Calculated properties

Calculations on hexagonal titanium sulfide (TiS) in P-62m, No. 189 with HISS yield a calculated band gap of 0.00 eV.

With rev-vdW-DF2, we obtain for monoclinic CdPb3Se2STe in Cm, No. 8 (same cell size and shape as CdHg3Se2STe) a calculated band gap of 0.57 eV.

With GGA-PBEsol, we obtain for orthorhombic RuPtRhAl3 intermetallic in Amm2, No. 38 a calculated band gap of 0.00 eV.

Calculations on tetragonal barium silver sulfide (BaAg2S2) in I4/mmm, No. 139 with r²SCAN yield a calculated band gap of 1.32 eV.

Calculations on Al3W2Mo in P2/m with HSE yield a calculated band gap of 0.00 eV.

Calculations on orthorhombic SrZnInGa2 intermetallic in Imm2, No. 44 with HSE yield a calculated band gap of 0.00 eV.

Calculations on InGa3P3Sb in P3m1 (at 1 GPa) with SOGGA yield a calculated band gap of 0.00 eV.

With r²SCAN, we obtain for tetragonal zirconium nickel silicide (ZrNi2Si2) in I4/mmm, No. 139 (+1.5% [001] uniaxial strain, lateral dimensions fixed) a calculated band gap of 0.00 eV.

With MS-PBEl, we obtain for cubic aluminum telluride (AlTe) in Fm-3m, No. 225 (+0.75% [001] uniaxial strain) a calculated band gap of 0.00 eV.

With r²SCAN, we obtain for rhombohedral LuInC3N6 in R3, No. 146 a calculated band gap of 2.89 eV.

Calculations on YAgSeS in P3m1 (-1% biaxial strain in the (0001) plane) with HSE yield a calculated band gap of 2.56 eV.

With GW (G0W0 from r2SCAN), we obtain for AlB4N5 in I-4m2 (+2% uniaxial strain along [110], other dimensions held) a calculated band gap of 4.75 eV.

With HSEsol, we obtain for tetragonal ZrVZn intermetallic in P4/nmm, No. 129 (P = 2.5 GPa) a calculated band gap of 0.00 eV.

With HSE, we obtain for Na2CuPS4 in I-4 a calculated band gap of 3.42 eV.

Calculations on rhombohedral Ba4N2FI in R-3m, No. 166 (same cell size and shape as Ba4N2FBr) with optB86b-vdW yield a calculated band gap of 0.90 eV.

With HSE, we obtain for Sn4AsIBr4 in Cm a calculated band gap of 0.96 eV.

With DD-RSH-CAM, we obtain for tetragonal zinc aluminum selenide (ZnAl2Se4) in P-42m, No. 111 a calculated band gap of 3.41 eV. As measured, ZnAl2Se4 (I-4) has a band gap of 3.52 eV (13 K, optical energy gap).

Calculations on L21 NbRu2Al (+1.5% [111] uniaxial strain, lateral dimensions fixed) with HSE (remark: doubtful) yield a calculated band gap of 0.26 eV.

Calculations on LaRhF6 in R-3 with WC yield a calculated band gap of 1.86 eV.

Calculations on cubic titanium indium boride (Ti3InB) in Pm-3m, No. 221 with HSE yield a calculated band gap of 0.00 eV.

With r²SCAN, we obtain for Mn2As3P5 in P1 a calculated band gap of 0.26 eV.

Calculations on tetragonal Al2BAs3 in I-4m2, No. 119 with HSE yield a calculated band gap of 1.56 eV.

Calculations on orthorhombic Hf3SiC in Cmcm, No. 63 with GGA-PBEsol yield a calculated band gap of 0.00 eV.

With HSE, we obtain for orthorhombic Ge2SiC in Pmm2, No. 25 ((001) in-plane biaxial strain of -1.5%) a calculated band gap of 0.00 eV.